[hybrid DFT (HSE06)] yttrium scandium oxide (YScO2) (R-3m): computed energy band gap = 0.00 eV
[hybrid DFT (HSE06)] (010) CdCu2GeSTe3 surface (Cm), 12.7-Å-thick slab: computed energy band gap = 1.25 eV
[hybrid DFT (HSE06)] Sr-Pd-Au-In compound Sr2PdAuIn4 (Amm2), (010)-oriented surface, 6.8-Å-thick slab: computed energy band gap = 0.00 eV
[HSE06+D3] MoSSe (R3m), sheet, 4 layers: computed energy band gap = 1.41 eV [experiment: MoSSe (P3m1): optical gap = 1.68 eV (film, 1 layer, photoluminescence)]
[HISS] (100) ordered In0.8Al0.2Sb surface (I-4m2), 6.9-Å-thick slab: computed energy band gap = 0.78 eV
[DFT-PBEsol] CuGeSiP3 (Cm), (010) surface, 3.7 Å film: computed energy band gap = 0.76 eV
[r2SCAN+SOC] NaPdTl2F6 (I4/mmm), (100) surface, 11.9 Å film: computed energy band gap = 0.00 eV
[vdW-DF] Ti-Ru compound Ti4Ru (R-3m): computed energy band gap = 0.00 eV
[PBEsol+DMFT] Hf2V2C3 (C2/m), (001) surface, 14.9 Å film: computed energy band gap = 0.00 eV
[hybrid DFT (HSE06)] Ba2CdP2 (Ibam): computed energy band gap = 1.41 eV
[r2SCAN+SOC] manganese iron sulfide (MnFeS2) (P-4m2): computed energy band gap = 0.00 eV
[DFT (r2SCAN)] rubidium silver oxide (RbAgO2) (Cmcm), (100)-oriented surface, 9.3-Å-thick slab: computed energy band gap = 1.03 eV
[hybrid DFT (HSE06)] Pt-Ag-Au-Ga compound Pt2AgAuGa4 (Pm): computed energy band gap = 0.00 eV
[hybrid DFT (HSE06)] Ta-Ir compound Ta7Ir6 (R-3m), (10-11)-oriented surface, 4.5-Å-thick slab: computed energy band gap = 0.00 eV
[MS0] CdLiRbCsF6 (F-43m): computed energy band gap = 0.00 eV
[HSEsol] barium platinum phosphide (Ba4PtP), slab model of the (001) surface, ≈10-Å-thick layer with the outermost Pt substituted by Rh, indices in the ordered crystal's lattice basis: computed energy band gap = 0.00 eV
[HISS] Pt-Sn compound Pt2Sn3 (R-3c): computed energy band gap = 0.00 eV
[hybrid DFT (HSE06)] Ca-La-Pt compound CaLa2Pt2 (P4/mbm), (100)-oriented surface, 7.9-Å-thick slab: computed energy band gap = 0.00 eV
[r2SCAN+rVV10] (11-20) FeBaTeO6 surface (P312), 7.6-Å-thick slab: computed energy band gap = 0.00 eV
[hybrid DFT (HSE06)] Ti-Ga compound Ti3Ga (Pmmn), (001)-oriented surface, 10.2-Å-thick slab: computed energy band gap = 0.00 eV
[HSE03] scandium hafnium nitride (Sc4HfN4) (R-3m): computed energy band gap = 0.00 eV
[r2SCANh+SOC] scandium thallium selenide (ScTlSe2) (R-3m): computed energy band gap = 1.13 eV
[hybrid DFT (HSE06)] ordered Mg0.5Cd0.5Te (Cm): computed energy band gap = 2.32 eV
[r2SCAN+SOC] Al3InSbAs3 (P1): computed energy band gap = 1.14 eV